Computed values

- tetragonal ZrCr4Co [P4/mmm]: r2SCAN (remark: doubtful) volume per atom 14.2 Å3/atom
- Sn2N2BrI [Pmm2]: rev-vdW-DF2 (remark: doubtful; without LO-TO splitting) top zone-centre optical mode 713 cm⁻¹
- tetragonal YPdAl5 [P4/mmm]: HSE06 volume per atom 18.2 Å3/atom
- In4As3PS4 [Cm]: r2SCAN (remark: doubtful: it includes the strain energy of another functional's geometry) ΔEf -0.42 eV/atom
- trigonal ordered Mg0.5Cd0.25Zn0.25S [P3m1], ordered P3m1 structure with 30% unlike-atom pairs: HSE06 ΔEf -1.18 eV/atom
- MgHg2Zn3Te6 [Pmm2]: PBEsol volume per atom 30.9 Å3/atom
- tetragonal Co2PdFe4 [I4mm]: PBEsol mean density of states in a window of roughly ±0.2 eV centred on EF 0.738 states/eV per atom, near-EF spin polarization -28.80 %, maximum local spin moment 2.786 Bohr magnetons
- trippkeite CuAs2O4, under biaxial strain of -1.5% in the (110) plane: r2SCAN+D3(BJ) magnetic moment per atom 0.14 μ_B/atom; vs experiment: unstrained CuAs2O4 (tetragonal trippkeite (schafarzikite type), P42/mbc): saturation moment per atom 0.15 μB (1.85 K, SQUID magnetization)
- rhombohedral KPrS2 [R-3m]: PBEsol (remark: doubtful: the cells may be in different spin or electronic states, so their differences needn't come from the stated change) mean density of states in a window of roughly ±0.2 eV centred on EF 2.063 states/eV per atom, average band velocity magnitude at EF 0.432 10⁵ m/s
- monoclinic B2SbAs [Cm], ordered Cm structure with 44% unlike-atom pairs: RPA@r2SCAN ΔEf 0.11 eV/atom
- trigonal Ba2NiZn3Si2 [P3m1]: MACE-MPA-0 (machine-learned potential) (remark: without LO-TO splitting) top zone-centre optical mode 288 cm⁻¹
- UAuSb2 [P4/nmm]: PBEsol+SOC (remark: not the ground state; doubtful) magnetic moment per atom 0.42 μ_B/atom; vs experiment: saturation moment per atom 0.2 μB (1.9 K, spontaneous magnetization)
- Zn2HgS2Te [Imm2]: PBEsol (remark: doubtful: the gap is so narrow that the bands may be crossed or inverted) theoretical Eg 0.09 eV
- rhombohedral LaYScAlO6 [R3], uniaxial strain ε = -0.5% along [11-20]: PBEsol theoretical Eg 4.34 eV
- Ge3Si7 [Cm]: r2SCAN directionally averaged hole effective mass (harmonic mean) 0.186 m_e
- tetragonal BeHgSi2As4 [I-4]: HSE12s theoretical Eg 1.69 eV
- orthorhombic MgCu2GeTe4 [Pmm2]: r2SCAN volume per atom 28.6 Å3/atom
- orthorhombic Au8In2SnPbSb4 [Cmmm]: AM05 mean density of states in a window of roughly ±0.4 eV centred on EF 0.440 states/eV per atom
- tetragonal AgNaIn2S4 [I-42m]: PET-OMat-S (machine-learned potential) bulk modulus 43 GPa
- KAgGe2H6 [Pm]: PBEsol directionally averaged hole effective mass (harmonic mean) 0.598 m_e, shear modulus (VRH average) 3.97 GPa, polycrystalline Young's modulus (Hill) 10.38 GPa, polycrystalline Poisson's ratio ν (Hill average) 0.309, longitudinal sound speed in the polycrystalline material 2.223 km s⁻¹
- TiNi5 [Cmmm]: MEAM (force field) (remark: without LO-TO splitting) top zone-centre optical mode 342 cm⁻¹
- orthorhombic Hf3TiC3N [Amm2]: r2SCAN ΔEf -1.39 eV/atom
- trigonal Co6NiSn2Si2 [P3m1]: PBEsol volume per atom 12.4 Å3/atom
- rhombohedral VSb3S8 [R-3m], lattice parameters set to VSb3Se8 values: r2SCAN+D3(BJ) mean distance to the closest neighbouring atom 2.538 Å, average distance from the S site to its 3 nearest neighbors 2.593 Å